Simulation summary

[r2SCAN+rVV10] Tl2NiF4 in I4/mmm, No. 139: site magnetic moment (max.) = 1.68 μ_B, net magnetization = 0.00 T, FM stabilisation energy against the most favourable competing order = -77 meV per magnetic atom
[r2SCAN+U] Mn3(BO3)2 in R3c: site magnetic moment (max.) = 4.09 μ_B, net magnetization = 0.00 T, FM stabilisation energy against the most favourable competing order = -38 meV per magnetic atom
[r2SCAN+U] AlV(BO3)2 in R-3, No. 148 (remark: the magnetic order is undecided): site magnetic moment (max.) = 1.60 μ_B, net magnetization = 0.28 T, FM stabilisation energy against the most favourable competing order = 0.0 meV per magnetic atom
[r2SCAN+U] NaNiF4 in Cmc2_1, No. 36: site magnetic moment (max.) = 0.91 μ_B, net magnetization = 0.00 T, FM stabilisation energy against the most favourable competing order = -26 meV per magnetic atom
[r2SCAN meta-GGA] RbBaGdH6 in Cc: site magnetic moment (max.) = 6.85 μ_B, net magnetization = 0.00 T, FM stabilisation energy against the most favourable competing order = -3 meV per magnetic atom
[r2SCAN meta-GGA] PaIn3 in Pm-3m, No. 221: site magnetic moment (max.) = 1.12 μ_B, net magnetization = 0.00 T, abs(P(E_F)) = 0.0 %, FM stabilisation energy against the most favourable competing order = -31 meV per magnetic atom
[r2SCAN meta-GGA] LiBaMnSb2 in I-4m2: site magnetic moment (max.) = 4.13 μ_B, net magnetization = 0.34 T, abs(P(E_F)) = 98 %, FM stabilisation energy against the most favourable competing order = 62 meV per magnetic atom
[r2SCAN+U] SrNiF5 in C2/c: site magnetic moment (max.) = 0.90 μ_B, net magnetization = 0.00 T, FM stabilisation energy against the most favourable competing order = -43 meV per magnetic atom
[r2SCAN+U] CsCoMnO4 in R3, No. 146: site magnetic moment (max.) = 2.46 μ_B, net magnetization = 0.00 T, FM stabilisation energy against the most favourable competing order = -24.8 meV per magnetic atom
[r2SCAN meta-GGA] SrLaRu2O6 in I4/mmm: site magnetic moment (max.) = 0.88 μ_B, net magnetization = 0.28 T, abs(P(E_F)) = 100 %, FM stabilisation energy against the most favourable competing order = 15 meV per magnetic atom
[r2SCAN meta-GGA] BaSmMn2O5 in P4/mmm, No. 123 (remark: 4f moments left out): site magnetic moment (max.) = 3.60 μ_B, net magnetization = 0.00 T, abs(P(E_F)) = 0.0 %, FM stabilisation energy against the most favourable competing order = -136 meV per magnetic atom
[DFT (PBE)] KMnSn in P4/nmm: site magnetic moment (max.) = 3.60 μ_B, net magnetization = 0.00 T, abs(P(E_F)) = 0.0 %, FM stabilisation energy against the most favourable competing order = -8 meV per magnetic atom
[r2SCAN+U] Li2FeO4 in R-3, No. 148 (remark: the magnetic order is undecided): site magnetic moment (max.) = 1.43 μ_B, net magnetization = 0.27 T
[r2SCAN+U] VO (vanadium monoxide) in C2/m, No. 12: site magnetic moment (max.) = 2.14 μ_B, net magnetization = 0.00 T, FM stabilisation energy against the most favourable competing order = -480 meV per magnetic atom
[r2SCAN+U] FeVO4 (iron vanadate) in I4_1md, No. 109: site magnetic moment (max.) = 3.93 μ_B, net magnetization = 0.00 T, FM stabilisation energy against the most favourable competing order = -71.2 meV per magnetic atom; vs lab value: FeVO4 (P-1): ordered moment 4.51 μB (for Fe, the largest of three sites, along the ellipse's major axis, at 2 K, by neutron diffraction)
[r2SCAN meta-GGA] CdVF4 in P2_1/c, No. 14 (remark: the magnetic order is undecided): site magnetic moment (max.) = 2.24 μ_B, net magnetization = 0.47 T, FM stabilisation energy against the most favourable competing order = 0.0 meV per magnetic atom
[r2SCAN+U] FeSbO4 in P2/c: site magnetic moment (max.) = 4.02 μ_B, net magnetization = 0.00 T, FM stabilisation energy against the most favourable competing order = -23 meV per magnetic atom
[r2SCAN+U] KYVO4 in P4/nmm: site magnetic moment (max.) = 0.71 μ_B, net magnetization = 0.00 T, FM stabilisation energy against the most favourable competing order = -36.4 meV per magnetic atom
[r2SCAN meta-GGA] Li2MoNF5 in P-1: site magnetic moment (max.) = 0.80 μ_B, net magnetization = 0.00 T, FM stabilisation energy against the most favourable competing order = -71 meV per magnetic atom
[r2SCAN+U] NaCrTcO4 in Pm, No. 6: site magnetic moment (max.) = 2.42 μ_B, net magnetization = 0.00 T, FM stabilisation energy against the most favourable competing order = -144 meV per magnetic atom
[r2SCAN+U] K2Tl2Ni3Cl10 in I4/mmm, No. 139: site magnetic moment (max.) = 1.65 μ_B, net magnetization = 0.00 T, FM stabilisation energy against the most favourable competing order = -115 meV per magnetic atom
[r2SCAN+U] KCuMnO4 in P2_1/m, No. 11 (remark: the magnetic order is undecided): site magnetic moment (max.) = 2.61 μ_B, net magnetization = 0.13 T, FM stabilisation energy against the most favourable competing order = -30 meV per magnetic atom
[r2SCAN meta-GGA] Na4FeOF4 in I4/mmm, No. 139: site magnetic moment (max.) = 3.46 μ_B, net magnetization = 0.00 T
[r2SCAN meta-GGA] EuCoC2 in Amm2: site magnetic moment (max.) = 6.57 μ_B, net magnetization = 1.34 T, abs(P(E_F)) = 95 %